Relaxed structures from a DFT study of Ni on Ge's site in GeO2 (P3121)

They can include metastable forms and reference structures, such as a clean host or a free molecule. Learned potentials proposed many of the starting structures, and made any amorphous part.

A periodic cell (Ge23NiO48, charge -2, atomic moments summing to 1.9 μB), relaxed in r2SCAN with forces of up to 0.27 eV/Å left:
72
Lattice="-4.9875 -8.6387 0 -9.9751 0 0 0 0 -11.3487" pbc="T T T"
Ge -3.666 -6.153 -11.326
Ge -11.067 -2.031 -11.281
Ge -6.169 -1.706 -11.319
O -4.286 -4.511 -10.973
O -6.782 -0.156 -10.936
O -9.236 -4.713 -10.812
O -1.703 -0.437 -10.844
O -8.719 -7.318 -9.958
O -13.972 -7.097 -9.947
O -11.323 -3.131 -9.923
O -6.297 -2.851 -9.95
Ge -5.264 -4.2 -9.536
Ge -2.692 0 -9.457
Ni -12.939 -8.575 -9.42
Ge -10.252 -4.438 -9.376
O -6.334 -5.505 -8.984
O -8.901 -1.508 -9.007
O -3.73 -1.321 -8.952
O -11.261 -5.804 -8.949
O -6.677 -8.206 -8.077
O -4.236 -3.93 -8.107
O -9.268 -4.095 -7.955
O -11.719 -8.498 -7.923
Ge -11.115 -6.935 -7.567
Ge -6.059 -6.615 -7.64
Ge -8.61 -2.462 -7.626
Ge -3.598 -2.389 -7.559
O -9.397 -7.011 -7.079
O -4.413 -6.882 -7.097
O -6.95 -2.764 -7.045
O -1.934 -2.646 -7.045
O -11.863 -6.062 -6.172
O -6.902 -6.012 -6.199
O -4.444 -1.698 -6.171
O -9.364 -1.815 -6.119
Ge -8.577 -6.272 -5.721
Ge -13.538 -6.244 -5.693
Ge -11.037 -1.99 -5.652
Ge -6.145 -1.912 -5.744
O -9.192 -4.722 -5.154
O -4.19 -4.67 -5.192
O -6.731 -0.359 -5.159
O -1.701 -0.418 -5.17
O -13.795 -7.318 -4.303
O -8.73 -7.319 -4.296
O -11.265 -3.049 -4.252
O -6.264 -2.939 -4.293
Ge -10.212 -4.376 -3.761
Ge -5.229 -4.27 -3.816
Ge -7.768 -0.003 -3.78
Ge -2.721 -0.013 -3.787
O -11.253 -5.703 -3.28
O -6.295 -5.592 -3.336
O -8.806 -1.333 -3.273
O -3.752 -1.333 -3.27
O -11.747 -8.274 -2.382
O -6.698 -8.232 -2.4
O -9.187 -3.977 -2.375
O -4.229 -3.922 -2.408
Ge -6.075 -6.651 -1.936
Ge -8.562 -2.402 -1.876
Ge -11.148 -6.718 -1.821
Ge -3.629 -2.369 -1.831
O -4.396 -6.811 -1.484
O -9.452 -6.946 -1.385
O -6.893 -2.578 -1.381
O -1.952 -2.639 -1.359
O -6.935 -5.999 -0.534
O -11.964 -5.877 -0.519
O -9.427 -1.763 -0.486
O -4.453 -1.613 -0.484
Ge -8.594 -6.254 -0.006

A periodic cell (Ge23NiO48, atomic moments summing to 3.7 μB), relaxed in r2SCAN:
72
Lattice="-4.9875 -8.6387 0 -9.9751 0 0 0 0 -11.3487" pbc="T T T"
Ge -3.616 -6.245 -11.34
Ge -11.081 -1.938 -11.344
O -9.23 -4.683 -10.854
O -4.249 -4.667 -10.871
O -1.731 -0.366 -10.856
O -6.755 -0.338 -10.899
O -8.784 -7.313 -9.95
O -13.787 -7.251 -9.886
O -11.282 -2.995 -9.941
O -6.292 -2.966 -9.946
Ge -10.245 -4.331 -9.451
Ge -5.259 -4.307 -9.464
Ni -7.759 0 -9.459
Ge -2.749 0.001 -9.458
O -11.277 -5.673 -8.972
O -6.295 -5.642 -8.972
O -8.798 -1.389 -9.028
O -3.793 -1.328 -8.968
O -6.723 -8.271 -8.059
O -4.245 -3.954 -8.06
O -11.744 -8.3 -8.018
O -9.237 -3.972 -8.043
Ge -11.089 -6.722 -7.561
Ge -6.095 -6.7 -7.57
Ge -8.603 -2.395 -7.573
Ge -3.611 -2.389 -7.567
O -9.41 -6.947 -7.08
O -4.429 -6.94 -7.064
O -6.933 -2.635 -7.073
O -1.939 -2.628 -7.073
O -11.907 -6.012 -6.164
O -6.921 -6.008 -6.169
O -9.424 -1.675 -6.183
O -4.436 -1.696 -6.168
Ge -8.593 -6.248 -5.678
Ge -3.606 -6.244 -5.668
Ge -6.109 -1.933 -5.678
Ge -1.117 -1.926 -5.676
O -9.229 -4.681 -5.189
O -4.235 -4.674 -5.183
O -6.733 -0.36 -5.189
O -1.751 -0.359 -5.189
O -13.767 -7.298 -4.261
O -8.785 -7.301 -4.271
O -11.271 -2.981 -4.271
O -6.295 -2.986 -4.27
Ge -7.749 -8.637 -3.784
Ge -10.238 -4.321 -3.785
Ge -5.25 -4.315 -3.781
Ge -7.743 0.001 -3.784
O -11.28 -5.652 -3.297
O -6.279 -5.658 -3.296
O -8.775 -1.342 -3.307
O -3.791 -1.34 -3.3
O -11.721 -8.277 -2.379
O -6.742 -8.277 -2.378
O -9.224 -3.963 -2.383
O -4.241 -3.955 -2.376
Ge -11.097 -6.706 -1.889
Ge -6.103 -6.712 -1.889
Ge -8.591 -2.394 -1.898
Ge -3.602 -2.389 -1.889
O -4.436 -6.967 -1.381
O -9.423 -6.942 -1.4
O -6.917 -2.628 -1.403
O -1.932 -2.632 -1.396
O -11.922 -6.004 -0.494
O -6.926 -6.011 -0.492
O -9.414 -1.699 -0.501
O -4.422 -1.686 -0.491
Ge -8.599 -6.249 0
Ge -6.1 -1.915 -0.006

A periodic cell (Ge23NiO48, charge +2), relaxed in r2SCAN with forces of up to 0.40 eV/Å left:
72
Lattice="-4.9875 -8.6387 0 -9.9751 0 0 0 0 -11.3487" pbc="T T T"
Ge -8.65 -6.223 -11.332
Ge -1.133 -1.958 -11.289
O -9.298 -4.661 -10.855
O -4.16 -4.409 -10.873
O -6.726 -0.203 -10.919
O -1.716 -0.363 -10.836
O -8.764 -7.266 -9.917
O -11.372 -3.043 -9.912
O -6.322 -2.871 -9.937
Ge -10.341 -4.392 -9.463
Ge -5.263 -4.219 -9.495
Ge -7.708 -8.588 -9.438
Ni -12.347 -8.533 -9.373
O -6.179 -5.662 -9.088
O -11.298 -5.809 -9.013
O -3.778 -1.276 -8.979
O -8.902 -0.444 -9.022
O -9.058 -1.776 -8.915
O -6.665 -8.218 -8.06
O -4.283 -3.902 -8.069
O -11.383 -8.428 -7.973
O -9.342 -4.171 -7.993
Ge -6.027 -6.64 -7.613
Ge -3.617 -2.346 -7.591
Ge -10.945 -6.727 -7.538
Ge -8.694 -2.715 -7.284
O -4.335 -6.858 -7.155
O -9.274 -6.927 -7.054
O -1.954 -2.607 -7.073
O -6.978 -2.743 -6.98
O -11.82 -6.054 -6.171
O -6.81 -5.918 -6.198
O -4.452 -1.673 -6.187
O -9.472 -1.713 -6.089
Ge -13.504 -6.255 -5.706
Ge -8.475 -6.174 -5.674
Ge -6.092 -1.947 -5.649
Ge -1.2 -1.913 -5.641
O -9.102 -4.564 -5.249
O -6.784 -0.405 -5.183
O -1.782 -0.321 -5.196
O -4.098 -4.673 -5.133
O -13.77 -7.294 -4.302
O -11.31 -2.993 -4.253
O -8.721 -7.19 -4.242
O -6.16 -2.963 -4.191
Ge -10.177 -4.28 -3.851
Ge -7.775 -8.603 -3.8
Ge -5.215 -4.382 -3.821
Ge -7.779 -0.006 -3.777
O -11.156 -5.697 -3.487
O -3.805 -1.35 -3.352
O -6.313 -5.643 -3.327
O -8.83 -1.315 -3.255
O -6.794 -8.294 -2.356
O -11.767 -8.223 -2.379
O -9.223 -3.964 -2.398
O -4.175 -4.004 -2.273
Ge -11.071 -6.652 -2.008
Ge -6.224 -6.701 -1.907
Ge -8.63 -2.393 -1.87
Ge -3.596 -2.264 -1.874
O -4.523 -6.762 -1.407
O -6.934 -2.566 -1.404
O -1.974 -2.639 -1.352
O -9.487 -6.978 -1.343
Ge -3.698 -5.301 -0.926
O -11.981 -5.689 -0.805
O -7.008 -5.928 -0.54
O -4.468 -1.582 -0.523
O -9.433 -1.759 -0.433
Ge -6.134 -1.848 -0.015

A periodic cell (Ge23NiO48, charge +2, atomic moments summing to 3.7 μB), relaxed in r2SCAN with forces of up to 0.81 eV/Å left:
72
Lattice="-4.9875 -8.6387 0 -9.9751 0 0 0 0 -11.3487" pbc="T T T"
Ge -8.652 -6.228 -11.325
Ge -1.175 -1.966 -11.303
Ge -6.184 -1.808 -11.346
O -9.325 -4.667 -10.876
O -4.126 -4.466 -10.835
O -1.752 -0.37 -10.839
O -6.64 -0.178 -10.821
O -6.355 -2.896 -9.958
O -8.744 -7.235 -9.883
O -11.4 -3.051 -9.919
Ge -10.351 -4.386 -9.473
Ge -5.269 -4.21 -9.504
Ge -7.707 -8.578 -9.421
Ni -12.426 -8.128 -9.42
O -8.978 -0.431 -9.204
O -6.174 -5.659 -9.079
O -11.259 -5.84 -8.991
O -8.949 -1.762 -9.033
O -3.802 -1.239 -8.943
O -6.634 -8.219 -8.057
O -4.285 -3.89 -8.08
O -9.331 -4.127 -8.025
O -11.631 -8.271 -7.85
Ge -5.99 -6.642 -7.614
Ge -3.617 -2.343 -7.584
Ge -10.893 -6.687 -7.457
Ge -8.632 -2.658 -7.38
O -4.275 -6.83 -7.199
O -1.945 -2.609 -7.097
O -9.22 -6.935 -7.029
O -6.941 -2.759 -6.983
O -6.744 -5.948 -6.166
O -9.448 -1.689 -6.181
O -4.442 -1.679 -6.169
O -11.782 -5.932 -6.139
Ge -13.465 -6.239 -5.718
Ge -1.158 -1.932 -5.676
Ge -8.408 -6.2 -5.637
Ge -6.082 -1.965 -5.631
O -9.065 -4.609 -5.223
O -1.756 -0.356 -5.189
O -4.109 -4.682 -5.133
O -6.745 -0.417 -5.145
O -13.749 -7.301 -4.336
O -11.263 -3.016 -4.293
O -8.694 -7.233 -4.229
O -6.182 -2.997 -4.187
Ge -10.163 -4.317 -3.852
Ge -5.239 -4.417 -3.828
Ge -7.78 -0.018 -3.773
Ge -2.775 -0.02 -3.796
O -11.163 -5.712 -3.456
O -6.325 -5.689 -3.33
O -3.824 -1.38 -3.35
O -8.855 -1.319 -3.283
O -11.799 -8.238 -2.353
O -9.224 -3.974 -2.396
O -6.795 -8.343 -2.341
O -4.207 -4.038 -2.273
Ge -11.074 -6.679 -1.987
Ge -6.239 -6.743 -1.901
Ge -8.657 -2.388 -1.884
Ge -3.649 -2.293 -1.866
O -4.535 -6.793 -1.402
O -2.021 -2.668 -1.353
O -6.967 -2.524 -1.399
O -9.49 -7.008 -1.323
Ge -3.713 -5.325 -0.925
O -12.003 -5.746 -0.772
O -7.011 -5.943 -0.544
O -9.484 -1.747 -0.465
O -4.498 -1.627 -0.5

A periodic cell (Ge23NiO48, charge +4), relaxed in r2SCAN with forces of up to 0.15 eV/Å left:
72
Lattice="-4.9875 -8.6387 0 -9.9751 0 0 0 0 -11.3487" pbc="T T T"
Ge -8.81 -6.214 -11.326
Ge -1.237 -1.939 -11.297
O -4.794 -4.317 -11.1
O -2.065 -0.444 -10.869
O -9.329 -4.618 -10.822
O -12.036 -7.765 -10.24
O -6.223 -0.023 -10.219
O -9.004 -7.283 -9.905
O -11.417 -2.975 -9.878
O -6.196 -2.782 -9.782
Ge -7.924 -8.585 -9.424
Ge -10.312 -4.265 -9.402
Ge -5.286 -4.298 -9.268
O -6.261 -5.678 -8.958
O -8.112 -1.194 -8.957
O -11.281 -5.689 -8.941
O -4.112 -1.191 -8.777
Ni -6.312 -1.125 -8.737
O -6.815 -8.276 -8.097
O -4.047 -3.95 -8.116
O -9.204 -3.804 -8.095
O -11.522 -8.415 -7.631
Ge -8.555 -2.261 -7.58
Ge -6.121 -6.765 -7.518
Ge -10.984 -6.715 -7.516
Ge -3.531 -2.361 -7.503
O -1.829 -2.502 -7.168
O -6.752 -2.37 -7.167
O -4.42 -6.972 -7.15
O -9.273 -6.753 -7.138
O -11.897 -6.088 -6.156
O -9.337 -1.584 -6.175
O -6.85 -5.955 -6.128
O -4.321 -1.769 -6.055
Ge -13.566 -6.41 -5.692
Ge -11.023 -1.864 -5.7
Ge -8.543 -6.15 -5.643
Ge -5.998 -1.869 -5.555
O -1.703 -0.289 -5.263
O -9.199 -4.594 -5.166
O -4.18 -4.819 -5.144
O -6.617 -0.37 -4.932
O -13.864 -7.462 -4.309
O -8.823 -7.282 -4.315
O -6.293 -3.081 -4.311
O -11.307 -2.929 -4.327
Ge -7.785 -8.634 -3.922
Ge -5.364 -4.502 -3.916
Ge -10.333 -4.317 -3.84
Ge -7.814 -0.069 -3.656
O -11.399 -5.676 -3.452
O -3.836 -1.382 -3.493
O -6.492 -5.666 -3.286
O -8.744 -1.497 -3.229
O -6.911 -8.368 -2.394
O -4.3 -3.996 -2.354
O -9.51 -4.038 -2.3
O -12.016 -8.164 -2.169
Ge -3.595 -2.248 -2.02
Ge -6.383 -6.777 -1.903
Ge -11.281 -6.582 -1.944
Ge -8.78 -2.524 -1.805
O -4.669 -6.767 -1.425
O -9.705 -6.948 -1.292
O -7.151 -3.086 -1.312
O -2.064 -2.69 -1.343
Ge -3.886 -5.272 -1.048
O -12.189 -5.578 -0.726
O -4.68 -1.667 -0.735
O -7.134 -6.085 -0.474
O -9.538 -1.71 -0.432
Ge -5.882 -2.809 -0.212

A periodic cell (Ge23NiO48, charge -4), relaxed in r2SCAN with forces of up to 0.26 eV/Å left:
72
Lattice="-4.9875 -8.6387 0 -9.9751 0 0 0 0 -11.3487" pbc="T T T"
Ge -11.021 -1.962 -11.306
Ge -6.127 -1.723 -11.278
Ge -13.535 -6.441 -11.123
O -4.215 -4.785 -10.868
O -9.267 -4.693 -10.86
O -1.699 -0.374 -10.896
O -6.627 -0.198 -10.729
O -8.715 -7.304 -10.02
O -11.305 -3.041 -9.954
O -6.283 -3.012 -10.034
O -13.866 -7.431 -9.763
Ge -5.24 -4.312 -9.527
Ge -2.727 -0.012 -9.507
Ge -10.309 -4.42 -9.416
O -11.398 -5.681 -8.988
O -6.299 -5.627 -8.982
O -8.878 -1.45 -8.988
O -3.711 -1.385 -9.04
Ni -12.633 -8.527 -8.831
O -6.779 -8.261 -8.068
O -4.243 -3.947 -8.104
O -9.287 -4.103 -8.018
Ge -11.376 -7.11 -7.753
Ge -8.617 -2.486 -7.656
Ge -6.157 -6.684 -7.579
Ge -3.608 -2.389 -7.586
O -6.334 -0.541 -7.566
O -9.601 -7.011 -7.249
O -1.94 -2.641 -7.068
O -4.567 -6.987 -6.926
O -7.066 -2.973 -6.945
O -11.935 -6.192 -6.214
O -7.111 -6.047 -6.241
O -4.404 -1.746 -6.166
O -9.401 -1.822 -6.141
Ge -6.211 -1.65 -6.081
Ge -8.824 -6.291 -5.871
Ge -11.07 -1.958 -5.675
Ge -13.577 -6.259 -5.638
O -9.369 -4.737 -5.231
O -4.191 -4.644 -5.235
O -1.71 -0.372 -5.191
O -6.742 -0.252 -5.083
O -6.224 -2.731 -4.458
O -8.855 -7.314 -4.403
O -13.819 -7.256 -4.175
O -11.306 -2.994 -4.245
Ge -5.253 -4.065 -3.932
Ge -7.723 -8.528 -3.833
Ge -10.264 -4.341 -3.775
Ge -12.769 -8.615 -3.729
O -6.215 -5.444 -3.322
O -8.846 -1.3 -3.251
O -11.303 -5.648 -3.217
O -3.728 -1.195 -3.221
O -6.688 -8.058 -2.485
O -4.192 -3.828 -2.516
O -9.16 -3.964 -2.438
O -11.778 -8.269 -2.302
Ge -5.982 -6.528 -1.943
Ge -8.53 -2.397 -1.894
Ge -3.574 -2.321 -1.865
Ge -11.136 -6.716 -1.8
O -9.414 -6.914 -1.442
O -1.885 -2.58 -1.403
O -6.857 -2.537 -1.403
O -4.392 -6.922 -1.324
O -6.923 -5.907 -0.566
O -9.37 -1.754 -0.49
O -11.93 -5.982 -0.428
O -4.39 -1.709 -0.447
Ge -8.576 -6.213 -0.048

A periodic cell (Ge23NiO48, charge -4, atomic moments summing to 1.9 μB), relaxed in r2SCAN with forces of up to 0.19 eV/Å left:
72
Lattice="-4.9875 -8.6387 0 -9.9751 0 0 0 0 -11.3487" pbc="T T T"
Ge -3.646 -6.13 -11.317
Ge -11.053 -2.036 -11.268
Ge -6.163 -1.664 -11.328
O -4.29 -4.489 -10.983
O -6.779 -0.108 -10.941
O -9.23 -4.701 -10.804
O -1.682 -0.431 -10.838
O -8.725 -7.311 -9.959
O -6.308 -2.808 -9.951
O -13.966 -7.062 -9.923
O -11.348 -3.145 -9.913
Ge -7.683 -8.637 -9.457
Ge -5.284 -4.176 -9.547
Ni -12.988 -8.596 -9.432
Ge -10.269 -4.456 -9.373
O -11.278 -5.832 -8.955
O -6.361 -5.487 -9.001
O -8.943 -1.538 -9.001
O -3.732 -1.328 -8.952
O -6.66 -8.205 -8.084
O -4.239 -3.94 -8.118
O -11.732 -8.529 -7.95
O -9.273 -4.122 -7.948
Ge -6.048 -6.601 -7.655
Ge -11.12 -6.967 -7.571
Ge -8.612 -2.487 -7.619
Ge -3.584 -2.401 -7.552
O -9.394 -7.046 -7.094
O -4.396 -6.88 -7.105
O -6.937 -2.777 -7.068
O -1.912 -2.668 -7.042
O -11.849 -6.077 -6.173
O -6.901 -5.997 -6.211
O -4.439 -1.685 -6.172
O -9.344 -1.821 -6.109
Ge -6.152 -1.893 -5.759
Ge -8.582 -6.272 -5.735
Ge -13.536 -6.229 -5.686
Ge -11.028 -1.995 -5.636
O -9.206 -4.72 -5.162
O -4.177 -4.636 -5.205
O -1.693 -0.411 -5.176
O -6.745 -0.333 -5.177
O -13.826 -7.304 -4.294
O -8.741 -7.318 -4.301
O -6.29 -2.923 -4.301
O -11.277 -3.055 -4.233
Ge -5.239 -4.254 -3.825
Ge -7.79 -0.002 -3.782
Ge -2.722 -0.012 -3.784
Ge -10.222 -4.397 -3.748
O -11.276 -5.727 -3.27
O -6.297 -5.596 -3.347
O -8.84 -1.342 -3.282
O -3.764 -1.336 -3.267
O -11.748 -8.31 -2.376
O -6.683 -8.244 -2.393
O -9.17 -4.009 -2.365
O -4.238 -3.927 -2.401
Ge -6.052 -6.653 -1.94
Ge -8.558 -2.414 -1.884
Ge -11.149 -6.747 -1.803
Ge -3.628 -2.37 -1.82
O -4.365 -6.82 -1.469
O -9.436 -6.959 -1.388
O -6.875 -2.558 -1.384
O -1.944 -2.647 -1.35
O -6.903 -5.98 -0.527
O -11.937 -5.857 -0.497
O -9.404 -1.768 -0.471
O -4.437 -1.579 -0.469
Ge -8.575 -6.241 -0.013

A periodic cell (Ge23NiO48, charge -3, atomic moments summing to 1.1 μB), relaxed in r2SCAN with forces of up to 0.15 eV/Å left:
72
Lattice="-4.9875 -8.6387 0 -9.9751 0 0 0 0 -11.3487" pbc="T T T"
Ge -11.056 -2.015 -11.285
Ge -13.575 -6.368 -11.193
Ge -6.133 -1.734 -11.238
O -4.236 -4.719 -10.892
O -1.713 -0.42 -10.883
O -9.262 -4.714 -10.845
O -6.592 -0.188 -10.676
O -8.708 -7.319 -10.016
O -6.295 -2.996 -9.984
O -13.898 -7.387 -9.86
O -11.322 -3.103 -9.932
Ge -5.242 -4.307 -9.514
Ge -2.726 -0.028 -9.498
Ge -10.299 -4.463 -9.404
Ni -12.641 -8.561 -9.015
O -11.346 -5.784 -8.986
O -6.295 -5.63 -8.985
O -8.893 -1.463 -9.008
O -3.732 -1.384 -9.022
O -6.764 -8.277 -8.068
O -4.236 -3.959 -8.095
O -9.291 -4.116 -8.002
Ge -11.28 -7.144 -7.712
Ge -8.639 -2.488 -7.662
Ge -6.136 -6.7 -7.595
Ge -3.606 -2.399 -7.577
O -6.419 -0.402 -7.518
O -9.526 -7.018 -7.224
O -4.527 -7.009 -6.974
O -7.05 -2.894 -6.983
O -1.945 -2.654 -7.049
O -11.937 -6.239 -6.25
O -7.054 -6.041 -6.24
O -9.403 -1.794 -6.16
O -4.421 -1.712 -6.188
Ge -6.211 -1.638 -6.027
Ge -8.759 -6.283 -5.843
Ge -13.578 -6.277 -5.656
Ge -11.066 -1.951 -5.67
O -9.343 -4.733 -5.234
O -4.176 -4.66 -5.245
O -1.718 -0.371 -5.191
O -6.719 -0.245 -5.034
O -6.224 -2.748 -4.465
O -8.831 -7.304 -4.385
O -13.817 -7.262 -4.193
O -11.274 -2.982 -4.237
Ge -5.252 -4.086 -3.946
Ge -7.724 -8.544 -3.822
Ge -10.237 -4.332 -3.776
Ge -12.772 -8.605 -3.698
O -6.239 -5.451 -3.356
O -11.288 -5.634 -3.234
O -8.841 -1.296 -3.232
O -3.739 -1.207 -3.22
O -6.692 -8.072 -2.476
O -4.228 -3.83 -2.511
O -9.138 -3.963 -2.435
O -11.791 -8.242 -2.274
Ge -6.009 -6.523 -1.971
Ge -8.549 -2.39 -1.871
Ge -3.609 -2.325 -1.858
Ge -11.136 -6.684 -1.807
O -9.425 -6.913 -1.434
O -4.396 -6.868 -1.39
O -1.933 -2.616 -1.377
O -6.879 -2.496 -1.359
O -6.926 -5.91 -0.577
O -9.41 -1.78 -0.473
O -11.94 -5.953 -0.44
O -4.425 -1.681 -0.449
Ge -8.57 -6.229 -0.045

A periodic cell (Ge23NiO48, charge -3, atomic moments summing to 2.6 μB), relaxed in r2SCAN with forces of up to 0.23 eV/Å left:
72
Lattice="-4.9875 -8.6387 0 -9.9751 0 0 0 0 -11.3487" pbc="T T T"
Ge -3.657 -6.141 -11.325
Ge -11.063 -2.032 -11.278
Ge -6.164 -1.688 -11.319
O -4.286 -4.499 -10.978
O -6.776 -0.134 -10.935
O -9.233 -4.706 -10.809
O -1.697 -0.433 -10.844
O -8.723 -7.313 -9.955
O -13.973 -7.078 -9.939
O -11.334 -3.134 -9.918
O -6.302 -2.833 -9.948
Ge -5.272 -4.191 -9.541
Ge -2.695 0 -9.457
Ni -12.961 -8.58 -9.424
Ge -10.259 -4.442 -9.374
O -11.269 -5.813 -8.953
O -6.347 -5.498 -8.992
O -8.921 -1.52 -9.003
O -3.733 -1.325 -8.954
O -6.669 -8.209 -8.08
O -4.236 -3.936 -8.111
O -9.269 -4.105 -7.951
O -11.721 -8.509 -7.936
Ge -11.114 -6.947 -7.57
Ge -6.054 -6.611 -7.647
Ge -8.61 -2.471 -7.62
Ge -3.59 -2.395 -7.557
O -9.392 -7.025 -7.087
O -4.403 -6.883 -7.104
O -6.943 -2.769 -7.055
O -1.923 -2.656 -7.045
O -11.855 -6.068 -6.173
O -6.9 -6.007 -6.203
O -4.44 -1.693 -6.171
O -9.355 -1.814 -6.113
Ge -8.578 -6.272 -5.725
Ge -13.536 -6.238 -5.692
Ge -6.146 -1.905 -5.747
Ge -11.034 -1.989 -5.646
O -9.195 -4.719 -5.158
O -4.185 -4.657 -5.199
O -1.701 -0.412 -5.175
O -6.733 -0.347 -5.166
O -13.81 -7.314 -4.302
O -8.74 -7.319 -4.296
O -6.277 -2.935 -4.295
O -11.27 -3.048 -4.243
Ge -10.216 -4.382 -3.756
Ge -5.235 -4.269 -3.82
Ge -7.777 -0.003 -3.781
Ge -2.725 -0.015 -3.785
O -11.264 -5.711 -3.278
O -6.299 -5.6 -3.342
O -8.819 -1.339 -3.278
O -3.762 -1.339 -3.27
O -11.747 -8.289 -2.378
O -6.694 -8.243 -2.395
O -9.18 -3.992 -2.368
O -4.236 -3.929 -2.403
Ge -6.067 -6.657 -1.937
Ge -8.56 -2.408 -1.879
Ge -11.147 -6.729 -1.816
Ge -3.632 -2.374 -1.827
O -4.382 -6.816 -1.479
O -9.444 -6.952 -1.386
O -6.885 -2.568 -1.378
O -1.951 -2.647 -1.356
O -6.919 -5.991 -0.528
O -11.951 -5.869 -0.51
O -9.418 -1.761 -0.48
O -4.445 -1.597 -0.476
Ge -8.585 -6.247 -0.008

A periodic cell (Ge23NiO48, charge -1, atomic moments summing to 2.8 μB), relaxed in r2SCAN:
72
Lattice="-4.9875 -8.6387 0 -9.9751 0 0 0 0 -11.3487" pbc="T T T"
Ge -3.643 -6.257 -11.301
Ge -11.07 -1.967 -11.323
O -4.264 -4.643 -10.898
O -1.732 -0.392 -10.864
O -6.74 -0.281 -10.933
O -9.241 -4.696 -10.843
O -6.294 -2.931 -9.96
O -13.897 -7.268 -9.918
O -8.754 -7.31 -9.948
O -11.302 -3.041 -9.941
Ni -12.757 -8.625 -9.459
Ge -7.709 -8.635 -9.458
Ge -5.26 -4.27 -9.491
Ge -10.244 -4.356 -9.42
O -6.316 -5.584 -8.968
O -8.888 -1.368 -9.008
O -3.763 -1.321 -8.96
O -11.274 -5.696 -8.948
O -6.706 -8.243 -8.061
O -4.247 -3.937 -8.074
O -11.743 -8.339 -7.973
O -9.241 -3.983 -8.02
Ge -11.102 -6.782 -7.553
Ge -6.072 -6.668 -7.597
Ge -8.611 -2.371 -7.622
Ge -3.605 -2.383 -7.561
O -9.402 -6.953 -7.081
O -4.41 -6.899 -7.084
O -6.944 -2.656 -7.086
O -1.938 -2.635 -7.059
O -6.903 -6.019 -6.172
O -4.445 -1.691 -6.169
O -11.882 -6.014 -6.144
O -9.392 -1.738 -6.146
Ge -8.578 -6.258 -5.691
Ge -13.56 -6.238 -5.675
Ge -11.062 -1.956 -5.666
Ge -6.131 -1.926 -5.71
O -9.213 -4.703 -5.168
O -4.215 -4.669 -5.18
O -6.732 -0.36 -5.174
O -1.727 -0.389 -5.179
O -13.787 -7.313 -4.285
O -8.761 -7.315 -4.283
O -11.269 -3.014 -4.263
O -6.293 -2.976 -4.291
Ge -10.231 -4.35 -3.772
Ge -5.249 -4.3 -3.795
Ge -7.759 -0.003 -3.784
Ge -2.742 -0.009 -3.785
O -11.279 -5.67 -3.274
O -6.292 -5.634 -3.311
O -8.794 -1.338 -3.292
O -3.773 -1.342 -3.289
O -11.737 -8.279 -2.383
O -6.722 -8.261 -2.388
O -9.204 -3.974 -2.383
O -4.242 -3.946 -2.391
Ge -11.129 -6.716 -1.85
Ge -6.089 -6.69 -1.906
Ge -8.577 -2.403 -1.893
Ge -3.602 -2.392 -1.873
O -9.445 -6.952 -1.389
O -4.415 -6.894 -1.429
O -6.902 -2.62 -1.412
O -1.928 -2.635 -1.389
O -11.947 -5.98 -0.48
O -6.936 -6.009 -0.512
O -9.411 -1.73 -0.495
O -4.423 -1.682 -0.489
Ge -8.603 -6.253 -0.003
Ge -6.121 -1.846 -0.008

A periodic cell (Ge23NiO48, charge +1, atomic moments summing to 2.8 μB), relaxed in r2SCAN with forces of up to 0.11 eV/Å left:
72
Lattice="-4.9875 -8.6387 0 -9.9751 0 0 0 0 -11.3487" pbc="T T T"
O -9.229 -4.685 -10.878
O -6.902 -0.387 -10.945
O -4.203 -4.654 -10.848
O -1.737 -0.347 -10.849
O -8.813 -7.314 -9.955
O -13.528 -7.158 -9.866
O -6.295 -2.998 -9.937
O -11.226 -2.939 -9.911
Ge -7.762 -8.637 -9.458
Ge -10.225 -4.316 -9.474
Ni -7.741 -0.004 -9.457
Ge -5.237 -4.323 -9.444
O -6.238 -5.699 -9.003
O -11.287 -5.639 -8.981
O -8.536 -1.487 -9.044
O -3.818 -1.33 -8.966
O -6.734 -8.287 -8.062
O -9.193 -3.987 -8.07
O -11.883 -8.253 -7.974
O -4.244 -3.955 -8.037
Ge -6.111 -6.719 -7.561
Ge -3.606 -2.384 -7.561
Ge -11.145 -6.651 -7.549
Ge -8.54 -2.458 -7.505
O -9.48 -6.973 -7.087
O -1.926 -2.619 -7.093
O -4.444 -6.941 -7.045
O -6.876 -2.668 -7.017
O -11.953 -5.966 -6.15
O -6.969 -6.006 -6.198
O -9.425 -1.645 -6.227
O -4.404 -1.685 -6.145
Ge -8.631 -6.271 -5.692
Ge -1.12 -1.906 -5.695
Ge -3.646 -6.232 -5.638
Ge -6.063 -1.931 -5.622
O -9.256 -4.686 -5.238
O -4.271 -4.664 -5.152
O -6.73 -0.357 -5.193
O -1.742 -0.34 -5.194
O -8.798 -7.311 -4.277
O -11.272 -2.961 -4.29
O -13.774 -7.299 -4.241
O -6.295 -2.967 -4.214
Ge -7.743 -8.635 -3.785
Ge -10.256 -4.319 -3.827
Ge -7.742 0 -3.784
Ge -5.268 -4.315 -3.736
O -11.28 -5.67 -3.352
O -6.279 -5.676 -3.272
O -8.783 -1.341 -3.324
O -3.803 -1.327 -3.297
O -11.715 -8.283 -2.378
O -6.733 -8.294 -2.374
O -9.26 -3.973 -2.41
O -4.268 -3.945 -2.326
Ge -11.049 -6.709 -1.946
Ge -6.104 -6.732 -1.869
Ge -8.63 -2.407 -1.926
Ge -3.641 -2.361 -1.877
O -9.388 -6.954 -1.426
O -6.963 -2.677 -1.415
O -1.981 -2.631 -1.364
O -4.435 -6.999 -1.336
O -11.862 -5.98 -0.547
O -6.913 -6.022 -0.471
O -9.429 -1.699 -0.518
O -4.494 -1.647 -0.49
Ge -13.526 -6.186 -0.057
Ge -8.594 -6.257 -0.009
Ge -6.154 -1.984 -0.02
Ge -1.122 -1.917 -0.003
